## ZnSiO3 in R32
rigid-ion Morse (force field) results
average volume per atom: 9.0 Å^3/atom
experimental value: ZnSiO3 (C2/c): volume = 11.05 Å³/atom (diffraction)

## Nb2Se5 in I4/mmm, at 2 GPa
AM05 results
average volume per atom: 37.5 Å^3/atom

## ordered Ga0.5Al0.5P0.75As0.25 in Cm, No. 8, +0.5% uniaxial deformation along [001]
HSE06@PBE results
calculated direct gap E_g,dir: 1.940 eV

## kappa-Fe3AlC, (110) biaxial strain, ε_∥ = -2.25%, ε_⊥ = 0
GGA-PBEsol results
net magnetic moment μ: 0.27 μB/atom